RPBE predicts that tetragonal ZnRe2 (space group I4/mmm, #139) (at the lattice parameters of Re2Al) has a density of states within about 0.2 eV of the Fermi energy of 0.498 states/eV per atom and an average Fermi velocity of 4.648 10⁵ m/s. DFT (PBEsol) predicts that B2 TiRu (space group Pm-3m) (-2.4% biaxial strain in the (001) plane) has a density of states within about 0.2 eV of the Fermi energy of 0.262 states/eV per atom and an average Fermi velocity of 7.110 10⁵ m/s. r2SCAN meta-GGA gives orthorhombic MgCaAsBr (space group Pmm2, #25) a formation energy of -1.25 eV per atom. PET-OMAD-S (machine-learned potential) predicts that trigonal Zn3Hg3S5Te (space group P3m1, #156) has a formation energy of -0.41 eV per atom. DFT (PBEsol) predicts that trigonal Zn2CdMg3S6 (space group P3m1, #156) has a volume of 21.8 Å³ per atom. DFT (PBE) gives a sheet of BiSbGa2Te6 (+3% biaxial strain in its plane) a strain energy of 9.924 meV atom⁻¹ and a mean normal membrane stress (tension positive) of 1.691 N/m. DFT (PBEsol) gives orthorhombic CrMoO6 (space group Amm2, #38) (biaxially strained by +1.5% in the (001) plane) a calculated smallest valence-to-conduction band gap at the same k-point of 1.939 eV. PBE+D3(BJ) predicts that hexagonal VCrS4 (space group P-6m2, #187) ([11-20], [0001] shear strain component = +6.75%) has a magnetic moment per atom of 0.11 μ_B/atom. MACE-MPA-0 (machine-learned potential) gives GaAlN2 (space group Pmn21) (-1.5% biaxial strain in the (100) plane) a volume of 11.0 Å³ per atom. DFT (PBEsol) predicts that ErAl2 (space group Fd-3m) has a unit cell dimension a of 7.792 Å, a calculated density of 6.212 g/cm^3 and an average nearest-neighbor distance of 2.913 Å. In experiments on it, a = 7.795 Å (powder) and the density is 6.203 g/cm³ (X-ray density). DFT (PBEsol) gives Cd2ZnTe3 (space group I-4m2) (at 4 GPa) a unit cell dimension a of 4.373 Å, a c-axis length of 18.65 Å, a calculated density of 6.268 g/cm^3, an average nearest-neighbor distance of 2.659 Å, a min. Te–1NN distance of 2.589 Å and a maximum first-shell bond length around tellurium of 2.734 Å. DFT (PBE) gives monoclinic Al5Co2Ru3 (space group P2/m, #10) a calculated electronic band gap of 0.00 eV.